First-principles data

PBE+D3(BJ) run on MnGa2S4 (space group R3m) finished: volume = 19.9 Å³ per atom [experiment: MnGa2S4 (C2/c): volume = 20.77 Å³/atom (diffraction)]
PBE run on B2SbP (space group P-4m2) finished: highest zone-centre vibration of the computed cell = 713.4 cm⁻¹, energy of mixing from BP and BSb in the F-43m structure = 142.4 meV/atom
RPBE run on Mg3ZnSn2Si2O12 (space group R3) (remark: doubtful: it includes the strain energy of another functional's geometry) finished: formation energy = -2.00 eV per atom
PBE run on Cd6S3Se2Te (space group P3m1), neutral vacancy on the Cd sublattice (V_Cd) (site 1 of 6), 36-atom simulation cell, with respect to the elemental phases finished: formation energy = 3.59 eV
PBEsol run on ScS, (110) slab, around 11 Å in thickness finished: work function = 3.04 eV
PBEsol+D3(BJ) run on Zn3SSe2 (space group P3m1), (11-20) surface, 8.0 Å thick film (remark: doubtful: it includes the strain energy of another functional's geometry) finished: surface energy = 0.72 J/m²
HSEsol run on B1 SrTe finished: theoretical smallest direct gap = 3.164 eV [experiment: smallest direct gap = 3.6 eV (optical spectroscopy)]
SevenNet-l3i5 (machine-learned potential) run on Pb2ZrTiO6 (space group P4mm), O-site N (N_O) (next to 1 Zr), substitution level 1/24 finished: substitution energy = 4.53 eV
PBE0@PBE run on LaSi2TaO8 (space group I-4m2), (100) surface, 3.4 Å thick film finished: ionization potential = 8.34 eV
PBEsol run on Ta2O5 (space group Cmmm), (110) surface, 3.7 Å thick film finished: ionization potential = 6.80 eV
PBE run on CdZn5S6 (space group P3m1), neutral vacancy on the S sublattice (V_S) (site 4 of 6), supercell of 36 atoms finished: theoretical widest gap near the Fermi level = 1.458 eV, theoretical gap between filled and empty levels = 1.458 eV
HSE06 run on WMoS3Se (space group P3m1), neutral vacancy on the Mo sublattice (V_Mo), supercell of 24 atoms (remark: doubtful) finished: net spin moment of the cell = 0.000 μB
HSE06 run on GeC (space group P63/mmc), sheet, 1 layer finished: ionization potential = 5.27 eV
PBEsol run on Ni2CuAl3 (space group Cmmm) finished: lattice constant a = 4.082 Å, lattice constant b = 12.27 Å, lattice constant c = 2.893 Å
PBEsol run on BN, N-site C (C_N) in a sheet, substitution level 1/16 finished: lattice constant a = 2.517 Å, height between the outermost atoms = 0.000 Å, mean distance from the doped site to its 3 nearest neighbours = 1.510 Å, change in area per atom = 0.971 %
HSE06 run on Al2NP (space group P3m1), (11-20) surface, 10.5 Å thick film finished: electron affinity = 3.62 eV
PBE run on CaGeSi (space group R3m), (11-20) surface, 9.8 Å thick film finished: ionization potential = 3.25 eV
rigid-ion Morse (force field) run on ZrTiO4 (space group Pmn2_1) finished: volume = 19.3 Å³ per atom
SevenNet-l3i5 (machine-learned potential) run on Sr2HfTiO6 (space group I4/m) (remark: doubtful: the cell and its end members may not have kept one structure) finished: energy of mixing from SrTiO3 and SrHfO3 in the I4/mcm structure = 10.19 meV/atom
WC run on KLaFeTaO6 (space group P4mm) (remark: not the ground state) finished: density of states within about 0.4 eV of the Fermi level = 0.274 states/eV per atom, spin polarisation near the Fermi level = -41.08 %, largest spin moment on one atom = 3.216 μB
PBE run on In2AlGaP4 (space group Cm), (010) surface, 6.1 Å thick film finished: ionization potential = 5.41 eV
Stillinger-Weber (force field) run on Cd4Se2STe (space group Pm) finished: transverse speed of sound in a polycrystal = 2.280 km/s, elastic Debye temperature = 247.4 K
r²SCAN run on Sn3Si5 (space group P-43m), neutral Sn-on-Si antisite (Sn_Si) (next to 1 Si and 3 Sn), tin-rich, 32 atoms/cell finished: formation energy = 0.35 eV
WC run on Mg (space group Fm-3m), (311) surface, 5.4 Å film (remark: doubtful: it includes the strain energy of another functional's geometry) finished: surface energy = 0.81 J/m² [experiment: Mg (P63/mmc): mean surface energy = 0.79 J/m²]